ZrNbMn4 (#216), parallel magnetic moments by PBEsol → magnetic moment 0.47 μB/atom
ReFeAl (#107) by SevenNet-l3i5 (machine-learned potential) (remark: doubtful: it relaxed to a cell whose proportions differ from the given one's by over 8%) → elastic stiffness c44 92.58 GPa, isotropic Poisson ratio (VRH) 0.326, longitudinal sound velocity v_l (polycrystalline) 4.354 km s⁻¹, S-wave velocity of the polycrystalline material 2.212 km s⁻¹, Debye temperature (elastic) 315.5 K
W3Au (#223), -1.6% axial strain in the [111] direction by EAM (force field) → average volume per atom 17.0 Å^3/atom
Ti6C3S2 (C2/m), +1% biaxial strain in the (100) plane by PBEsol → DOS within ~0.4 eV of E_F 0.507 states/eV per atom, E_strain 2.266 meV/atom, direction-averaged in-plane stress σ_ip (positive for tension) 2.801 GPa
PbZnTe2 (#160), under biaxial strain of -1% in the (0001) plane by HSE06+D3 → average volume per atom 34.8 Å^3/atom
Cu2MnGeS4 (#121) by HSE06 → maximum spin magnetic moment on a single atom 4.469 μ_B [measured: Cu2MnGeS4 (Pmn21): ordered moment = 4.3 μB (for Mn, neutron diffraction)]
YbHOSe (#11) by MS2 (remark: doubtful) → harmonic average of the effective mass of holes over crystal directions 0.763 mₑ
YOBr (#129), using the SbOBr cell parameters by HSE06+D3 → computed band gap 5.91 eV
C18H10Cl2O2S2 (#2), +1.5% [100] uniaxial strain, lateral dimensions fixed by rVV10 (remark: doubtful) → electron effective mass m* 4.76 mₑ
hexagonal Co3N, under biaxial strain of +1.6% in the (10-10) plane by HSE06 → magnetic moment 1.00 μB/atom
C10H6I6N2O2 (#2) by LDA (remark: doubtful: it includes the strain energy of another functional's geometry) → enthalpy of formation -0.18 eV per atom
C6H4IN3 (#43) by rVV10 → computed direct band gap 2.698 eV
In (#229) by PBEsol+D3(BJ) → DOS within ~0.2 eV of E_F 0.437 states/eV per atom, average band velocity magnitude at E_F 15.81 10⁵ m/s, elastic stiffness c11 51.92 GPa, elastic stiffness c12 53.90 GPa, elastic stiffness c44 17.38 GPa
NbPt2SSe5 (#156) by LDA → DOS within ~0.2 eV of E_F 0.404 states/eV per atom
ordered In0.8Al0.2P0.2As0.8 (#44) by PBE0 → computed direct band gap 1.431 eV
MgLaNi2Ga2 (#164) by MVS → DOS within ~0.2 eV of E_F 0.581 states/eV per atom
ordered Mg0.125Hg0.5Zn0.375S (#156) by PET-MAD-S 1.6 (machine-learned potential) → elastic stiffness c44 16.30 GPa, isotropic Poisson ratio (VRH) 0.360, longitudinal sound velocity v_l (polycrystalline) 3.870 km s⁻¹, S-wave velocity of the polycrystalline material 1.808 km s⁻¹, Debye temperature (elastic) 212.9 K
Mg4CdHgTe6 (P1) by HSE06 → enthalpy of formation -0.83 eV per atom
Ca6AlSnO2 (#225), under biaxial strain of +3% in the (001) plane by PBEsol → DOS within ~0.2 eV of E_F 0.442 states/eV per atom, E_strain 7.726 meV/atom, direction-averaged in-plane stress σ_ip (positive for tension) 1.983 GPa
Sn2Ge5Se3Te4 (#8), under biaxial strain of +2% in the (100) plane by PBEsol (remark: doubtful: the gap is so narrow that the bands may be crossed or inverted) → computed direct band gap 0.132 eV
MgNa2SnS4 (#82), using the MgNa2SnSe4 cell parameters by DSH → computed band gap 4.26 eV
AgAlS2 (#40) by PBEsol → length of lattice vector a 7.857 Å, b lattice parameter 7.946 Å, cell parameter along the c axis 10.68 Å, crystallographic density D_x 3.963 g cm⁻³, average distance from each atom to its closest neighbor 2.291 Å, minimum distance from Ag to any other atom 2.424 Å [measured: AgAlS2 (chalcopyrite, I-42d): density = 3.94 g/cm³]
SnHfO4 (#9) by r2SCAN → electron effective mass m* 0.92 mₑ
Al4B2N2As3P (P1) by evGW0@r2SCAN → absorption edge at α = 10 μm⁻¹ 3.255 eV, reflectance (589 nm) 25.85 %, real part of the complex refractive index at 589 nm 3.068, extinction coefficient k at 589 nm 0.046, real part of the complex refractive index at 193 nm 2.668, extinction coefficient k at 193 nm 2.636
ordered GaP0.875Sb0.125 (#121), under biaxial strain of -0.8% in the (001) plane by PET-OMAD-S (machine-learned potential) → average volume per atom 20.8 Å^3/atom
C4H12F4O2Te2Sn2 (#2) by HSE06+D3 → computed direct band gap 4.416 eV
Sn (#191) by HSE03 → computed band gap 0.00 eV [measured: Sn (α (gray tin), Fd-3m): band gap = 0.0 eV (zero-gap)]
ordered BiSbSe1.5Te1.5 (#160), R3m ordered phase, 20% dissimilar pairs by r2SCAN+D3(BJ) → crystallographic density D_x 6.912 g cm⁻³, average distance from each atom to its closest neighbor 2.957 Å
CH4N2O (#62) by B3PW91 → computed band gap 7.31 eV
Ta8Nb3 (#12), pressurized to 3 GPa by r2SCAN → longest center-to-vertex distance in the Nb coordination polyhedron 2.857 Å, volume change -1.475 %
Co2CrGaO6 (#146), +1.6% (0001) biaxial strain, out-of-plane dimension fixed by HSE03 → maximum spin magnetic moment on a single atom 2.835 μ_B, median optical transition energy 4.227 eV
Cu2GeSSe2 (#36) by PET-MAD-S 1.6 (machine-learned potential) → bulk modulus B_0 66 GPa